First-principles data

compound	space group	system	functional	remark	result	expt.
h-BN	P63/mmc	+3% shear strain between [0001] and [1-100]	evGW@r2SCAN	-	calculated smallest direct gap 7.193 eV	BN (hexagonal (layered), P63/mmc): smallest direct gap = 6.42 eV (film, 300 K, photocurrent excitation spectroscopy)
cesium strontium hydride (Cs2SrH4)	I4/mmm, tetragonal	with the lattice vectors of Cs2CaH4	DD-r2SCANH	-	calculated smallest direct gap 5.218 eV	-
magnesium zinc oxide (Mg2ZnO3)	I4/mmm, tetragonal	-	HSE06 hybrid DFT	-	calculated smallest direct gap 5.128 eV	-
ordered In0.5Ga0.5S0.25Se0.75	R3m, rhombohedral	-	r2SCAN meta-GGA	-	calculated smallest direct gap 0.923 eV	-
Cd2Sn2As2BiSb	C2, monoclinic	pressure: 2 GPa	HSE06 hybrid DFT	-	calculated smallest direct gap 0.186 eV	-
hafnium platinum silicide (HfPtSi)	F-43m, cubic	+2% axial strain along [001] at fixed cross-section	DFT-LDA	-	calculated smallest direct gap 2.035 eV	-
beta-beryllium monoxide	-	uniaxial strain ∥ [001]: +1%	HSE06 hybrid DFT	-	calculated smallest direct gap 9.084 eV	unstrained BeO (wurtzite, P63mc): band gap = 10.5 eV (approximate value)
nitrate of soda (NaNO3)	R32, rhombohedral	-	r2SCAN0	-	calculated smallest direct gap 6.728 eV	-
ordered WSe0.25Te1.75	Cm, monoclinic	-	GW (G0W0 from HSE06)	-	calculated smallest direct gap 1.451 eV	-
Mg2HgZnTe4	Pmm2	on the lattice of Cd2HgZnTe4	N12	-	calculated smallest direct gap 0.936 eV	-
CsFrAt2	P4/mmm, tetragonal	under biaxial strain of -1.6% in the (001) plane	HSE06 hybrid DFT	-	calculated smallest direct gap 3.668 eV	-
Ga3P2As	P3m1, trigonal	+3% biaxial (0001) strain at constant perpendicular cell length	r2SCAN0	-	calculated smallest direct gap 2.498 eV	-
Lu2SrS2H4	I4/mmm, tetragonal	uniaxial strain ∥ [100]: +1%	r2SCAN+D3(BJ)	-	calculated smallest direct gap 2.088 eV	-
ordered CuSn0.5Ge0.5Te2	I-42m, tetragonal	-	HSE06 hybrid DFT	doubtful	calculated smallest direct gap 1.172 eV	-
B2Cl3I3	P-6	at 0.5 GPa	DD-PBE0	-	calculated smallest direct gap 5.247 eV	-
magnesium cadmium oxide (Mg2CdO3)	P4/nmm, tetragonal	with the lattice vectors of Mg2ZnO3	WC	-	calculated smallest direct gap 2.137 eV	-
zinc-blende MgSe	F-43m	-1.5% biaxial strain in the (110) plane	HSE06 hybrid DFT	-	calculated smallest direct gap 3.633 eV	unstrained MgSe (zinc blende, F-43m): band gap = 4.05 eV (300 K)
ordered Mg0.2Hg0.8S0.8Se0.2	R3m, rhombohedral	-	PBEsol+D3(BJ)	doubtful: the gap is so narrow that the bands may be crossed or inverted	calculated smallest direct gap 0.048 eV	-
Ga3SbS3	Cm, monoclinic	-	DFT-LDA	doubtful: the gap is so narrow that the bands may be crossed or inverted	calculated smallest direct gap 0.109 eV	-
ordered ZnS0.8Se0.2	R3m, rhombohedral	-	HSE06 hybrid DFT	-	calculated smallest direct gap 2.662 eV; directionally averaged hole effective mass (harmonic mean) 0.436 m0	-
lanthanum orthoniobate (LaNbO4)	P2/c, monoclinic	-	HSE06 hybrid DFT	-	calculated smallest direct gap 5.223 eV	LaNbO4 (monoclinic fergusonite, C2/c): band gap = 4.35 eV (powder, UV-vis diffuse reflectance)
barium lutetium oxide (Ba3Lu4O9)	R32, rhombohedral	-	HSE06 hybrid DFT	-	calculated smallest direct gap 4.701 eV	Ba3Lu4O9 (R3): band gap = 5.64 eV (powder, diffuse reflectance)
LaTiBiO6	P312	-	HSE06 hybrid DFT	-	calculated smallest direct gap 3.540 eV	-
HgF2	Pnma	+1% uniaxial strain along [100]	DD-r2SCANH	-	calculated smallest direct gap 4.135 eV	-